Calculated properties

1. Na3Ba3PBi2 (space group P-62m, No. 189): DFT-PBEsol volume 33.3 Å³/atom
2. potassium chromite (KCrO2) (space group P6_3/mmc, No. 194): DFT-PBEsol (remark: not the ground state) volume 11.8 Å³/atom; vs observed: KCrO2 (R-3m): volume 11.97 Å³/atom (diffraction)
3. Y6RuRh5 (space group Cmmm, No. 65): DFT-PBEsol volume 19.3 Å³/atom
4. HfSn2S6 (space group P-31m, No. 162): r²SCAN+D3(BJ) volume 23.1 Å³/atom
5. AlInGa6Te4Se4 (space group P1, No. 1): MACE-MPA-0+D3(BJ) (machine-learned potential) volume 27.9 Å³/atom
6. TiAlCu6 (space group Pmm2, No. 25): DFT-PBEsol volume 12.1 Å³/atom
7. Pt4NiCu4 (space group I4/mmm, No. 139): DFT-PBEsol volume 13.0 Å³/atom
8. AgLaCdF6 (space group P-6, No. 174): PET-MAD-S 1.6 (machine-learned potential) volume 13.5 Å³/atom
9. Mg2Zr2Ti (space group I4/mmm, No. 139): PET-MAD-S 1.6 (machine-learned potential) volume 21.8 Å³/atom
10. BaRh3Zn2 (space group P6/mmm, No. 191): DFT-PBEsol volume 17.6 Å³/atom
11. KRbSn2O3 (space group R-3m, No. 166): hybrid DFT (HSE06) volume 22.7 Å³/atom
12. Ru4Ni3 (space group C2/m, No. 12): DFT (r2SCAN) volume 12.3 Å³/atom
13. Ba2Ag4BiAs3 (space group P-4m2): DFT (r2SCAN) volume 24.8 Å³/atom
14. Rh8Ni6SnGe (space group Cmmm, No. 65): DFT-PBEsol volume 12.8 Å³/atom
15. Sc3AsS2 (space group P-3m1): DFT (r2SCAN) volume 18.6 Å³/atom
16. Sn6B3O9BrCl2 (space group R3, No. 146): hybrid DFT (HSE06) volume 18.9 Å³/atom
17. RhPt4 (space group R-3m, No. 166): DFT (r2SCAN) volume 15.0 Å³/atom
18. yttrium disilicide (YSi2) (space group Fddd, No. 70): DFT-PBEsol volume 18.7 Å³/atom; vs observed: YSi2 (P6/mmm): volume 17.71 Å³/atom (diffraction)
19. IrGeSe (space group P2_1, No. 4): DFT (r2SCAN) volume 18.0 Å³/atom
20. Y2Ir6B (space group Fm-3m): DFT (r2SCAN) volume 15.3 Å³/atom
21. Al2Te3 (space group I41md): PET-OMat-S (machine-learned potential) volume 36.9 Å³/atom
22. WMoCr (space group P3m1, No. 156): DFT (r2SCAN) volume 14.4 Å³/atom
23. Ir3InAl2 (space group P4/mmm, No. 123): DFT (r2SCAN) volume 14.6 Å³/atom
24. Ga3PAs2 (space group C2): MACE-MPA-0 (machine-learned potential) volume 22.6 Å³/atom
25. Ti3Pd4Sb4 (space group I-42m, No. 121): DFT-PBEsol volume 20.7 Å³/atom
26. hafnium trisulphide (HfS3) (space group P2_1/m, No. 11): r²SCAN+D3(BJ) volume 20.2 Å³/atom
27. Co7Ni (space group Fm-3m, No. 225): DFT-PBEsol volume 10.4 Å³/atom
28. Rh3NiAl2 (space group P4/mmm, No. 123): DFT (r2SCAN) volume 13.0 Å³/atom
29. Pb4CdTe5 (space group C2/m, No. 12): hybrid DFT (HSE06) volume 33.2 Å³/atom
30. CrTiCN (space group P4mm): DFT (r2SCAN) (remark: doubtful) volume 9.4 Å³/atom
31. DyY3Ni2Ge6 (space group P6/mmm, No. 191): MACE-MPA-0 (machine-learned potential) volume 19.9 Å³/atom
32. BaPtAuAsSb (space group P4/nmm, No. 129): PET-OMat-S (machine-learned potential) volume 24.3 Å³/atom